Calculated properties

evGW@r2SCAN predicts that Y2PbSnO6 in R-3 has a computed band gap of 4.79 eV.

PBEsol predicts that V2Pd in P4/nmm (at 2 GPa) has a computed band gap of 0.00 eV.

M06 predicts that Ga2Al3PSb4 in R3m (+4.5% shear strain between [0001] and [11-20]) has a computed band gap of 1.11 eV.

rev-vdW-DF2 gives SrGa2Se2Te2 in Cccm (constrained to the BaGa2Se2Te2 lattice) a computed band gap of 1.10 eV.

PBEsol predicts that Ca2ZrSnN4 in P2/m has a computed band gap of 0.97 eV.

HSE06 gives Sb3Se2 in R-3m (-3.6% biaxial strain in the (0001) plane) a computed band gap of 0.00 eV.

optB88-vdW predicts that AlSeH in P1 has a computed band gap of 1.98 eV.

rVV10 gives ZrTeHBr in R3m a computed band gap of 1.34 eV.

MN15 predicts that Ca2BiBr in R-3m ([0001] axis strained by +2%, remaining dimensions unchanged) has a computed band gap of 1.77 eV.

PBEsol+D3(BJ) predicts that Rb2PBr5 in I4mm has a computed band gap of 2.09 eV.

HSE06 predicts that Rh2InSn in P4/mmm has a computed band gap of 0.00 eV.

HSE06 predicts that Zr3GeO8 in P-43m (constrained to the Zr3SnO8 lattice) has a computed band gap of 5.53 eV.

r²SCAN predicts that ordered CdTe0.75Se0.25 in P-43m has a computed band gap of 1.01 eV.

HSE06+D3(BJ) gives ZrSe2I2 in C2/m (+1% (001) biaxial strain) a computed band gap of 1.75 eV.

HSE06 gives CaAuAs in P63mc (constrained to the CaAuSb lattice) a computed band gap of 0.00 eV.

r²SCAN predicts that NbFeSb in F-43m (-3% (001) biaxial strain) has a computed band gap of 0.61 eV. Measurements on unstrained NbFeSb (F-43m) find a band gap of 0.41 eV (room-temperature FTIR reflectance).